DFT results

r²SCAN gives the (11-20) surface of CdGa4P4S (R3m) (ending in CdGa4P4S over CdGa4P4S, from the bulk band edges) an ionization energy of 5.53 eV. r2SCAN+rVV10 predicts that the (11-1) surface of Y5GaS9 (P-1) (ending in Y5S9 over 2 Ga, from the bulk band edges) has an ionization energy of 5.83 eV. HSE06 gives AlInCu₂Te₄(101) (I-4, no. 82) (Cu termination above Te, from the bulk band edges) an ionization energy of 5.30 eV. r²SCAN gives Cd₂GeSiP₄(101) (I-4, no. 82) (a half-occupied layer of P termination above Cd, from the bulk band edges) an ionization energy of 4.97 eV. r²SCAN predicts that the (10-10) surface of YInO3 (P63cm) (ending in O over YInO, O and YInO3, from the bulk band edges) has an ionization energy of 5.60 eV. r²SCAN predicts that hexagonal Al₄SiC₄(10-10) (Al₃C₂ termination above Al₂Si₂C₄, from the bulk band edges) has an ionization energy of 4.56 eV. HSE06 predicts that Bi₆ZnO₁₆S₂(100) (C2, no. 5) (O termination above O, from the bulk band edges) has an ionization energy of 6.57 eV. As measured, SiO2 (amorphous) has an ionisation energy of 9.4 eV. r²SCAN gives the (110) surface of SiO₂ (silicon(IV) oxide) (C222₁, no. 20) (O termination above Si, from the bulk band edges) an ionization energy of 9.40 eV. r2SCAN+rVV10 gives Ba₄P₂O(112) (I4/mmm, no. 139) (a half-occupied layer of Ba termination above Ba, from the bulk band edges) an ionization energy of 2.32 eV. HSE06 predicts that monoclinic lanthanum monosilicate(10-1) (O termination above 2 O and La, from the bulk band edges) has an ionization energy of 7.02 eV. HSE06 gives the (001) surface of SeO2 (P212121) (ending in O over Se, from the bulk band edges) an ionization energy of 8.90 eV. HSE06 predicts that the (110) surface of MgSi16O32 (P2/m) (ending in Si (out of Si2O3) over SiO3 (out of Si2O3) and O, from the bulk band edges) has an ionization energy of 5.18 eV. Measurements on SrTiO3 (cubic perovskite, Pm-3m) find an ionisation energy of 7.5 eV ((001) face, photoelectron spectroscopy). r²SCAN gives antiferrodistortive strontium titanium trioxide(101) (a half-occupied layer of SrO₃ termination above Ti, SrO₃ and Ti, from the bulk band edges) an ionization energy of 6.19 eV. r²SCAN gives BeGeP₂(101) (I-42d, no. 122) (a half-occupied layer of P termination above Be, from the bulk band edges) an ionization energy of 5.05 eV. HSE06 gives Pd₃As₂O₈(11-1) (P-1, no. 2) (O termination above O and As, from the bulk band edges) an ionization energy of 7.18 eV. HSE06 gives the (011) surface of LaP7 (P21/c) (ending in P (out of LaP2) over half a plane of P, 2 P, LaP (out of LaP2) and 2 P, from the bulk band edges) an ionization energy of 5.62 eV.